Calculated properties

We ran PET-OMat-S (machine-learned potential) on cubic ordered Rb<sub>0.5</sub>K<sub>0.5</sub>CaF<sub>3</sub> (space group Fm-3m, #225) (uniaxial strain ∥ [001]: +1%) and found that its V/N is 18.3 A^3/atom.

When orthorhombic WTiO<sub>4</sub> (space group Cmmm, #65) (uniaxial strain ∥ [001]: -1%) is calculated with MACE-MPA-0 (machine-learned potential) (remark: doubtful: it relaxed to a cell whose proportions differ from the given one's by over 8%), the V/N is 11.5 A^3/atom.

We ran PET-OMat-S (machine-learned potential) on CuCd4As3 (space group P-6m2) and found that its V/N is 23.0 A^3/atom.

When In5GaAs5Sb (space group P3m1) is calculated with RPBE, the V/N is 30.8 A^3/atom.

Measurements on CaF2 (Fm-3m) at ambient pressure find a volume of 13.59 Å³/atom (diffraction). We ran PBEsol+D3(BJ) on CaF2 (space group Pnma) (at 2.5 GPa) and found that its V/N is 11.6 A^3/atom.

We ran PBEsol on hexagonal ordered FeS<sub>0.5</sub>Te<sub>0.25</sub>Se<sub>0.25</sub> (space group P-6m2, #187) and found that its V/N is 13.5 A^3/atom.

We ran MACE-MPA-0 (machine-learned potential) on orthorhombic VNbSi<sub>2</sub> (space group Pmmm, #47) and found that its V/N is 14.5 A^3/atom.

We ran rVV10 on rhombohedral InSbSe<sub>3</sub> (space group R3m, #160) ((0001)-plane biaxial strain: +1.5%) and found that its V/N is 27.7 A^3/atom.

When trigonal TiSnNbS<sub>6</sub> (space group P3m1, #156) (uniaxial strain ∥ [11-20]: +1%) is calculated with PBE+D3(BJ), the V/N is 19.7 A^3/atom.

Measurements on NbSe2 (P63/mmc) find a volume of 21.44 Å³/atom (diffraction). We ran PBE+D3(BJ) on 2H-niobium diselenide and found that its V/N is 20.6 A^3/atom.

Experimentally, unstrained TiO2 (P42/mnm) has a volume of 10.40 Å³/atom (diffraction). We ran Buckingham (force field) on trigonal titanium dioxide (space group P3<sub>1</sub>21, #152) (uniaxial strain ∥ [0001]: +0.75%) and found that its V/N is 21.4 A^3/atom.

When Pt3S2Se4 (space group C2/m) (-2.4% biaxial strain in the (001) plane) is calculated with PET-MAD-S 1.6+D3(BJ) (machine-learned potential), the V/N is 20.1 A^3/atom.

When orthorhombic ScB<sub>3</sub>P<sub>4</sub> (space group Imm2, #44) (P = 3 GPa) is calculated with rVV10, the V/N is 15.3 A^3/atom.

We ran PET-OMAD-S (machine-learned potential) on PbTaP2Cl (space group Ima2) and found that its V/N is 22.5 A^3/atom.

We ran SevenNet-0 (machine-learned potential) on orthorhombic Sn<sub>3</sub>Zr<sub>2</sub>TiO<sub>9</sub> (space group Amm2, #38) and found that its V/N is 14.5 A^3/atom.

We ran PBE on cubic Hf<sub>6</sub>GaPb (space group Pm-3, #200) and found that its V/N is 21.5 A^3/atom.